Computed values

scheelite-type WBaO4
functional: PET-OMAD-S (machine-learned potential)
remark: without LO-TO splitting
highest Γ-point phonon frequency: 910 cm⁻¹
experiment: highest zone-centre phonon = 926 cm⁻¹ (scheelite, single crystal, 300 K, Raman scattering)

PdSiGe (I-4m2)
functional: GGA-PBEsol
remark: without LO-TO splitting
highest Γ-point phonon frequency: 228 cm⁻¹

ZnCdS2 (P-4m2, tetragonal), +2.4% biaxial strain in the (001) plane, other dimensions held
functional: RPBE
remark: without LO-TO splitting
highest Γ-point phonon frequency: 263 cm⁻¹

GaSb
functional: GGA-PBEsol
remark: without LO-TO splitting
highest Γ-point phonon frequency: 220 cm⁻¹
experiment: highest zone-centre phonon = 225.6 cm⁻¹ (zinc blende, Raman scattering)

RuTe2 (Pa-3, cubic)
functional: PET-OMAD-S (machine-learned potential)
remark: without LO-TO splitting
highest Γ-point phonon frequency: 224 cm⁻¹
experiment: highest zone-centre phonon = 247 cm⁻¹ (single crystal, 80 K, far-infrared reflectance peak)

alpha-ThSi2-type LaSi2 (I41/amd, tetragonal)
functional: GGA-PBEsol
remark: without LO-TO splitting
highest Γ-point phonon frequency: 414 cm⁻¹

Al2PAs (P-4m2)
functional: GGA-PBEsol
remark: without LO-TO splitting
highest Γ-point phonon frequency: 414 cm⁻¹

L12 Sn3La
functional: GGA-PBEsol
remark: without LO-TO splitting
highest Γ-point phonon frequency: 148 cm⁻¹